| crystal | symmetry | system | method | remark | result | expt. |
|---|---|---|---|---|---|---|
| YPaO4 | I41/amd | +1.5% biaxial strain in the (001) plane | GGA-PBEsol | - | volume 12.9 Å³ per atom | - |
| nickel orthotellurate | R3 | - | GGA-PBEsol | not the ground state | formation energy -0.82 eV per atom | formation enthalpy = -1265 kJ/mol (powder, 298 K, transpiration vapour pressure) |
| HfTi3O8 | Pmm2 | - | CHGNet 0.3.0 (machine-learned potential) | doubtful: it relaxed to a cell whose proportions differ from the given one's by over 8% | volume 14.0 Å³ per atom | - |
| KTlBr2 | P-3m1 | - | r²SCAN | - | formation energy -1.55 eV per atom | - |
| IrIn | Pm-3m | +2% biaxial strain in the (001) plane | GGA-PBE | - | volume 17.4 Å³ per atom | - |
| YSc3AlN5 | R3m | - | MACE-MPA-0+D3(BJ) (machine-learned potential) | - | lowest optical phonon at the zone centre (negative if imaginary) 118.4 cm⁻¹ | - |
| ordered ScGa0.5Al0.5O3 | R3 | (0001) biaxial strain, ε = +1.5% | GGA-PBEsol | - | volume 10.5 Å³ per atom | - |
| Ga2InSb3 | P3m1 | - | PET-MAD-S 1.6 (machine-learned potential) | - | lowest optical phonon at the zone centre (negative if imaginary) 36.77 cm⁻¹ | - |